DFT results

[SevenNet-0 (machine-learned potential)] Ir, +1.5% equibiaxial strain in (111): average volume per atom = 14.7 Å3/atom; vs experimental value: unstrained Ir (Fm-3m): volume 14.15 Å³/atom (diffraction)
[LDA] ordered Sn0.125Ge0.25Si0.625 (P3m1, No. 156): average volume per atom = 21.5 Å3/atom
[MACE-MPA-0 (machine-learned potential)] CoFeSi4 (R-3m, No. 166): average volume per atom = 13.0 Å3/atom
[r²SCAN] ordered Cd0.1Zn0.9 (Amm2, No. 38), -1.5% equibiaxial strain in (001): average volume per atom = 15.0 Å3/atom
[MACE-MPA-0 (machine-learned potential)] Pt5CoGeSi5 (Pm, No. 6): average volume per atom = 14.3 Å3/atom
[PET-MAD-S 1.6+D3(BJ) (machine-learned potential)] ordered HfS0.4Se1.6 (P-3m1, No. 164), ordered, space group P-3m1, 20% unlike pairs: average volume per atom = 24.5 Å3/atom
[PET-OMAD-S (machine-learned potential)] PdNiLi4As4 (C2/m, No. 12), -0.5% equibiaxial strain in (001): average volume per atom = 17.0 Å3/atom
[GGA-PBEsol] β-LiAl (Fd-3m): average volume per atom = 15.7 Å3/atom
[GGA-PBEsol] NbHf2TiSi4 (Pmmm, No. 47), -0.8% equibiaxial strain in (100): average volume per atom = 15.8 Å3/atom
[PET-MAD-S 1.6+D3(BJ) (machine-learned potential)] trigonal Se (P3_221, No. 154), +2% equibiaxial strain in (0001) (remark: doubtful: it relaxed to a cell whose proportions differ from the given one's by over 8%): average volume per atom = 28.6 Å3/atom; vs experimental value: unstrained Se (P3121): volume 27.26 Å³/atom (diffraction)
[r²SCAN] Sn2LaKO6 (P4/mmm, No. 123), +2% equibiaxial strain in (001): average volume per atom = 13.8 Å3/atom
[GGA-PBEsol] SiGe (P3m1), +1.5% biaxial strain in the (0001) plane: average volume per atom = 22.0 Å3/atom